DFT results

[r²SCAN] LiLaFeTe3 in Cmcm: E_f = -1.00 eV per atom
[DD-r2SCANH] BeScSiO4(OH) in #14: minimum direct energy gap less the fundamental gap with the dielectric-dependent hybrid DD-r²SCANH = 0.04 eV
[r²SCAN] VFe2Al5 in I4/mmm: crystallographic density Dx = 4.54 g cm⁻³, energy relative to competing phases = 47 meV atom⁻¹, atomization energy per atom = 4.24 eV per atom, electronic density of states at the Fermi level N(EF) = 0.37 per eV per atom
[derived from a Pourbaix diagram (r2SCAN+rVV10, with tabulated energies of ions and oxides)] Cu2Mn3O8 in #12: max. ΔG_pbx per Mn atom (pH 14, 0.6 to 1.5 V) = 0.75 eV
[r²SCAN] MnNi2Be2 in #107: maximum magnetic moment on an individual atom = 3.42 μB, Js = 0.00 T, absolute DOS spin polarization at EF = 0.0 %, energy gain of the FM state over the most stable alternative spin configuration = -101.2 meV per magnetic atom
[r2SCAN+D4] TaSbO4 in C2/c: crystallographic density Dx = 7.51 g cm⁻³, energy relative to competing phases = 7 meV atom⁻¹; vs expt.: TaSbO4 (stibiotantalite, Pna21): density = 7.5 g/cm³
[r²SCAN] RaSiN2 in Cmce: mean atomic volume = 16.2 Å³/atom
[GGA-PBE] InCr5Te8 in C2/m: mean atomic volume = 26.6 Å³/atom
[r2SCAN+rVV10] CsAu(CN)2 in #166: crystallographic density Dx = 3.64 g cm⁻³, energy relative to competing phases = 194 meV atom⁻¹, atomization energy per atom = 5.01 eV per atom
[r²SCAN] Mg13Ni2Sn2 in #71: crystallographic density Dx = 3.13 g cm⁻³, energy relative to competing phases = 68 meV atom⁻¹, atomization energy per atom = 2.31 eV per atom, electronic density of states at the Fermi level N(EF) = 0.38 per eV per atom
[GGA-PBE] K2NiAs2 in #63: mean atomic volume = 27.3 Å³/atom; vs expt.: volume = 26.32 Å³/atom (diffraction)
[GGA-PBE] YGa6 in #125: E_f = -0.32 eV per atom
[r²SCAN] Zr2SbAs in R3m: crystallographic density Dx = 7.03 g cm⁻³, energy relative to competing phases = 47 meV atom⁻¹, atomization energy per atom = 5.29 eV per atom, electronic density of states at the Fermi level N(EF) = 0.10 per eV per atom
[r²SCAN] Eu2IrPtSn4 in #38: bulk modulus K = 71 GPa
[r²SCAN] HfPt8 in #139: mean atomic volume = 15.6 Å³/atom
[r2SCAN+U+rVV10] Mn3Al2Si3O12 in Ia-3d: calculated minimum direct energy gap = 4.42 eV
[r2SCAN+rVV10] TlCu4S3 in #123: crystallographic density Dx = 6.73 g cm⁻³, energy relative to competing phases = 5 meV atom⁻¹, atomization energy per atom = 3.81 eV per atom, electronic density of states at the Fermi level N(EF) = 0.44 per eV per atom
[r²SCAN] calcium ferrite (CaFe2O4) in #63: Js = 0.00 T, energy gain of the FM state over the most stable alternative spin configuration = -145.9 meV per magnetic atom
[r²SCAN] β-CoGa, NM calculation: shear modulus μ = 95 GPa, Young's modulus = 247 GPa
[HSE] CsNaSi2 in #15: calculated band gap Eg = 1.55 eV
[HSE] BaZnSbF in #129: calculated band gap Eg = 0.13 eV
[r2SCAN+U] powellite (calcium molybdate), element: Li: mean binding energy of lithium in the interstices = 1.62 eV per atom, average Li insertion potential vs. Li metal = 1.62 V, volume expansion upon Li insertion = 14.5 %, moles of Li atoms taken up per mole of host formula units = 2, energy of the Li-filled structure relative to competing phases = 43 meV atom⁻¹
[a test of r2SCAN+rVV10's magnetic order (no splitting calculated)] AgBi2F12 in #2: mean AM spin splitting at the HSE06 level = 0.000 eV
[r2SCAN+U fit to orders] LiVOF3 in #4: spin-wave bandwidth (total-energy mapping method) = 173 meV, Curie-Weiss temperature from energy mapping = 170 K, spin-wave stiffness D from energy mapping = 16 meV Å²